First-principles data

LiOsIF5 (P4/n, no. 85) by DFT (r2SCAN) -> V/N 18 A^3/atom
antimony selenoiodide (SbSeI) (Pnma, no. 62) by rev-vdW-DF2 -> V/N 32 A^3/atom [observed: volume = 31.15 Å³/atom (diffraction)]
Pt2ZrAl (P6_3/mmc, no. 194) by DFT (PBE) -> V/N 17 A^3/atom
Y2In3Sn3 (Pmmm, no. 47) by DFT (r2SCAN) -> V/N 25 A^3/atom
MgCN3H3 (P6_3/m, no. 176) by DFT (r2SCAN) -> V/N 8 A^3/atom
KNa3O2 (R-3m, no. 166) by r2SCAN+rVV10 -> V/N 16 A^3/atom
FeCoIr2 (Pmm2, no. 25) by DFT (r2SCAN) -> V/N 13 A^3/atom
Sr3Cu2Fe2O5S2 (I4/mmm, no. 139) by DFT (r2SCAN) -> V/N 14 A^3/atom